{"formula": "HfZr2GeO8", "sg": "Pm", "case": "Ga at the Zr position (Ga_Zr) (site 1 of 2), 1 in 4", "xc": "PBEsol", "calculated widest gap in the density of states around E_F [eV]": 3.988, "calculated HOMO-LUMO gap [eV]": 0.040}
{"formula": "InAl2N3", "sg": "Cmc21", "case": "C substituting for N (3-fold site), 16.7% C", "xc": "PBE", "calculated widest gap in the density of states around E_F [eV]": 1.457, "calculated HOMO-LUMO gap [eV]": 0.000}
{"formula": "hafnium oxide", "sg": "P4_2/nmc", "xc": "HSE06", "calculated widest gap in the density of states around E_F [eV]": 6.298, "calculated HOMO-LUMO gap [eV]": 6.298, "experimental value": "HfO2 (phase not stated): band gap = 6.0 eV (gate dielectric)"}
{"formula": "thenardite (sodium sulfate)", "sg": "Fddd", "case": "neutral S vacancy (V_S), 28-atom cell", "xc": "HSE06@PBE", "remark": "doubtful", "calculated widest gap in the density of states around E_F [eV]": 3.112}
{"formula": "Hg3Zn2CdS3Se3", "sg": "P31m", "xc": "PBE0", "calculated widest gap in the density of states around E_F [eV]": 1.970, "calculated HOMO-LUMO gap [eV]": 1.970}
{"formula": "WMoSe4", "sg": "Pmma", "xc": "PBE", "calculated widest gap in the density of states around E_F [eV]": 0.756, "calculated HOMO-LUMO gap [eV]": 0.756, "experimental value": "Mo0.5W0.5Se2 (monolayer, P63/mmc): optical gap = 1.57 eV (monolayer, 300 K, photoluminescence)"}
{"formula": "lithium hydride", "sg": "R-3m", "case": "under -2.4% of biaxial strain in the (111) plane", "xc": "LDA (VWN)", "calculated widest gap in the density of states around E_F [eV]": 2.557, "calculated HOMO-LUMO gap [eV]": 2.557}
{"formula": "MgH4O2Cl2", "sg": "C2/m", "xc": "HSE06", "calculated widest gap in the density of states around E_F [eV]": 6.820, "calculated HOMO-LUMO gap [eV]": 6.820}